compound & space group & case & method & remark & result & experiment \\
\hline
(110)-oriented K₂RbH₂F surface & I4/mmm & 11.2 Å film & MS0 & - & ionization potential 3.95 eV & - \\
beta-Sr2SiO4 & P21/c & Mg substituting for Si, 1 in 4 & SevenNet-0 (machine-learned potential) & - & substitutional energy 6.78 eV & - \\
Ti2RhPtCu2Al2 & P-4m2 & - & r²SCAN & - & calculated energy band gap 0.00 eV & - \\
ordered Hg$_{0.25}$Zn$_{0.75}$Se & P3m1, #156 & Ag$_{Hg}$ center, 1 in every 4 substituted & GGA-PBEsol & - & substitutional energy 0.50 eV & - \\
Rb$_{2}$Cd$_{2}$OSe$_{2}$ & C2/m, #12 & Sb$_{Se}$ center, 1 in every 8 substituted & r²SCAN & - & substitutional energy 2.61 eV & - \\
β-zirconium monosilicide(1 0 0) & - & film 7.5 angstroms in thickness & HSE06 & - & calculated energy band gap 0.00 eV & bulk ZrSi (phase not stated): band gap = 0 eV (metallic, no gap) \\
ScInGaN3 & C2 & neutral Ga vacancy (site 1 of 2), 36-atom cell, from the pure elements & SevenNet-0 (machine-learned potential) & - & defect formation energy 1.93 eV & - \\
ordered In$_{0.875}$Ga$_{0.125}$P$_{0.75}$As$_{0.25}$ & Pm, #6 & neutral In$_{As}$ center (next to 4 In), 32-atom cell, chemical potentials of the pure elements & MACE-MPA-0 (machine-learned potential) & - & defect formation energy 1.67 eV & - \\
Ta3Ge2 & P4/mbm & (100) surface, 10.2 Å film & HSE03 & - & WF 4.44 eV & - \\
ReCl$_{2}$Br$_{2}$ & Immm, #71 & - & PBEsol0 & - & calculated widest gap in the density of states around E$_{F}$ 2.807 eV; calculated HOMO-LUMO energy gap ΔE$_{HL}$ 2.807 eV; maximum spin magnetic moment on a single atom 1.351 μ_B & - \\
La$_{2}$AgAs$_{2}$O & C2/m, #12 & - & HSE06 & - & cell volume per atom 22.4 Å^3/atom & - \\
zirconium tungstate (ZrW$_{2}$O$_{8}$) & P-3m1, #164 & - & r2SCAN+D3(BJ) & without LO-TO splitting & highest phonon wavenumber at q = 0 (without LO–TO splitting) 1052 cm^-1 & ZrW2O8 (P213): highest zone-centre phonon = 1030 cm⁻¹ (powder, 298 K, Raman) \\
Hf3PtSe8 & C2/m & neutral Se vacancy (site 3 of 4), 36-atom cell, from the pure elements & r2SCAN+D3(BJ) & - & defect formation energy 3.27 eV & - \\
GdPdSb$_{2}$(1 0 0) & P4/nmm, #129 & film 8.8 angstroms in thickness & GGA-PBEsol & - & WF 3.97 eV & - \\
GaAlBAs$_{3}$ & Cm, #8 & - & GGA-PBEsol & without LO-TO splitting & highest phonon wavenumber at q = 0 (without LO–TO splitting) 603 cm^-1 & - \\
stannite Cu$_{2}$CdSiTe$_{4}$ & - & Co$_{Cd}$ center, 1 in every 4 substituted & HSE06 & - & calculated widest gap in the density of states around E$_{F}$ 1.153 eV; calculated HOMO-LUMO energy gap ΔE$_{HL}$ 1.153 eV; net spin magnetisation per cell 3 μ_B; maximum spin magnetic moment on a single atom 2.608 μ_B & - \\
ordered In$_{0.5}$Ga$_{0.5}$S$_{0.5}$Te$_{0.5}$ & P-6m2, #187 & As$_{Te}$ center, 1 in every 8 substituted & r2SCAN+D3(BJ)-ATM & - & substitutional energy 0.75 eV & - \\
KCdN3O6 & R3 & neutral N vacancy, 33-atom cell, from the pure elements & GGA-PBEsol & - & defect formation energy 1.58 eV & - \\
MoMnGaC & P6$_{3}$mc, #186 & neutral V$_{Mo}$ center, 32-atom supercell & LDA & - & DOS within ~0.4 eV of E$_{F}$ 0.487 states/eV per atom; DOS spin polarization near E$_{F}$ -27.84 %; net spin magnetisation per cell 16.75 μ_B; maximum spin magnetic moment on a single atom 2.482 μ_B & - \\
ruthenium diselenide (RuSe$_{2}$) & C2/m, #12 & ultrathin sheet, 1 ML & HSE06+D3(BJ) & - & calculated energy band gap 1.27 eV & bulk RuSe2 (Pa-3): band gap = 0.9 eV \\
SiGeBi2Te6 & P31m & - & MACE-MPA-0+D3(BJ) (machine-learned potential) & - & formation energy -0.17 eV per atom & - \\
copper indium ditelluride (CuInTe$_{2}$) & Pmn2$_{1}$, #31 & (1 0 0) surface plane, film 8.8 angstroms in thickness & LDA & - & EA 4.28 eV & - \\
Mg$_{2}$SeI$_{2}$ & R-3m, #166 & ultrathin sheet, 3 layers thick & HSE06+D3 & - & calculated energy band gap 3.50 eV & - \\
MgPb$_{4}$S$_{2}$Se$_{3}$(11-20) & R3m, #160 & film 6.2 angstroms in thickness & GGA-PBEsol & doubtful: the cells may differ in a second way, such as a distortion that only some of them made, so their differences needn't come from the stated change & specific surface energy 0.56 J m-2 & - \\